Computed values

trigonal YbMg2Bi2 [P-3m1], biaxial ε_∥ = -1.2%, (0001) plane
functional: PBE
remark: 4f levels left out
calculated minimum direct band gap: 0.451 eV
experiment: unstrained YbMg2Bi2 (P-3m1): band gap = 0.2 eV (powder, thermal gap from Arrhenius fit of intrinsic resistivity)

alpha-GaN, uniaxial strain ε = -2.4% along [1-100]
functional: optB88-vdW
calculated bandgap energy: 1.63 eV
experiment: unstrained GaN (wurtzite, P63mc): band gap = 3.4 eV (at Γ)